DFT results

## 2H-BaNiO3 (P63/mmc), W substituting for Ni, 1 in 6
PBE0 results
calculated max. energy gap near EF: 3.259 eV
calculated energy gap between occupied and unoccupied states: 3.259 eV
total spin moment per cell: 2 μB
largest local magnetic moment (spin contribution): 0.848 μB

## ordered Sn0.25Ge0.75 (R-3m, rhombohedral), Al at the Sn position, 1 of 8 replaced
LAK results
substitution energy: 0.07 eV

## Al2Ga2PAs2Sb (P1)
HSE06 hybrid DFT results
calculated electronic band gap: 1.61 eV

## Ta7GeCo4 (Immm, orthorhombic), two solute atoms near each other
DFT (PBEsol) results
pair interaction energy E_int (negative values indicate attraction): -0.105 eV

## Cr4GeSe8 (R-3m, rhombohedral), Mn at the Cr position (site 2 of 2), 1 of 8 replaced
r2SCAN meta-GGA results
cell length a: 7.196 angstrom
cell parameter along the c axis: 19.22 angstrom
mean dopant–neighbour distance over the 6 closest atoms: 2.499 angstrom
change in average atomic volume: 0.507 %

## CuInSn2 (P4/mmm, tetragonal)
DFT (PBEsol) results
remark: doubtful
average Fermi velocity: 9.036 10⁵ m/s

## Mg2Pd3Zn4 (C2/m, monoclinic), (001) facet, 15.0 Å thick film
r2SCAN meta-GGA results
average nearest-neighbor distance: 2.601 angstrom
vertical distance between the film's topmost and bottommost nuclei: 13.86 angstrom
smallest interatomic separation: 2.504 angstrom

## MoMnFeGa (F-43m, cubic)
MACE-MPA-0 (machine-learned potential) results
aggregate compressional wave velocity VP: 5.876 km s⁻¹
isotropic aggregate VS: 3.014 km s⁻¹
Debye temperature from elastic wave velocities: 426.8 K

## Ba3AsO (Pm-3m, cubic)
MACE-MPA-0 (machine-learned potential) results
mean atomic volume: 31.4 Å³ per atom

## Ni3In (I4/mmm), (100) surface, 7.5 Å film
r2SCAN meta-GGA results
calculated electronic band gap: 0.00 eV
experimental value: bulk Ni3In (P63/mmc): band gap 0 eV (a metal, no gap)

## Cs2ScAgF6 (Fm-3m, cubic)
r²SCAN+rVV10 results
mean atomic volume: 17.7 Å³ per atom

## ordered Mg0.125Zn0.875S0.875Te0.125 (P1, triclinic), neutral Zn vacancy (site 6 of 7), 32-site supercell
HSE06 hybrid DFT results
remark: doubtful: the moment doesn't fit the electron count, so bands are partly filled on this k-mesh
calculated max. energy gap near EF: 2.097 eV
calculated energy gap between occupied and unoccupied states: 0.000 eV
total spin moment per cell: 1 μB
largest local magnetic moment (spin contribution): 0.313 μB

## Ti2ZnN MAX phase, P at the N position, 1 of 8 replaced
DFT (PBEsol) results
substitution energy: 3.59 eV

## CaPt3B (P-31m, trigonal)
r²SCAN+SOC results
D(E) averaged from about 0.4 eV below to about 0.4 eV above EF: 0.287 states/eV per atom

## ordered PbSnS1.5Se0.5 (R-3m, rhombohedral), (10-10) facet, 6.0 Å thick film
SOGGA results
remark: doubtful: it includes the strain energy of another functional's geometry
specific surface energy: 0.43 J m⁻²

## oP10-FeB4, Cu at the Fe position, 1 of 8 replaced
HSE06 hybrid DFT results
substitution energy: 2.48 eV

## SrIrCoSi2 (I-4m2, tetragonal), (100) facet, 4.0 Å thick film
PBEsol+DMFT results
calculated electronic band gap: 0.00 eV

## TiMo3Te8 (Pmm2, orthorhombic), neutral interstitial F atom, 24-site supercell
r2SCAN meta-GGA results
D(E) averaged from about 0.4 eV below to about 0.4 eV above EF: 0.310 states/eV per atom

## Pd3Cd (P6_3/mmc, hexagonal)
r2SCAN meta-GGA results
C33: 243.1 GPa
C44: 31.48 GPa
VRH Poisson's ratio: 0.394
aggregate compressional wave velocity VP: 4.187 km s⁻¹
isotropic aggregate VS: 1.750 km s⁻¹
Debye temperature from elastic wave velocities: 234.3 K

## BaCuAlSi2 (I-4m2, tetragonal), (100) facet, 8.7 Å thick film
r2SCAN meta-GGA results
average nearest-neighbor distance: 2.633 angstrom
vertical distance between the film's topmost and bottommost nuclei: 7.022 angstrom
smallest interatomic separation: 2.420 angstrom

## Ag2In2GeO6 (C2/m, monoclinic), (110) facet, 9.4 Å thick film
DFT-LDA results
E_vac − E_CBM: 4.64 eV

## MgSc2B6 (P6/mmm, hexagonal)
HSE06 hybrid DFT results
ΔHf: -0.66 eV atom⁻¹

## CrNi4 (I4/m), (001) surface, 3.4 Å film
DFT (PBEsol) results
electron work function: 4.92 eV

## TaRh7 (Fm-3m, cubic), Fe at the Rh position (next to 12 Rh), 1 of 28 replaced
HSE06 hybrid DFT results
remark: doubtful: it includes the strain energy of another functional's geometry
substitution energy: -1.30 eV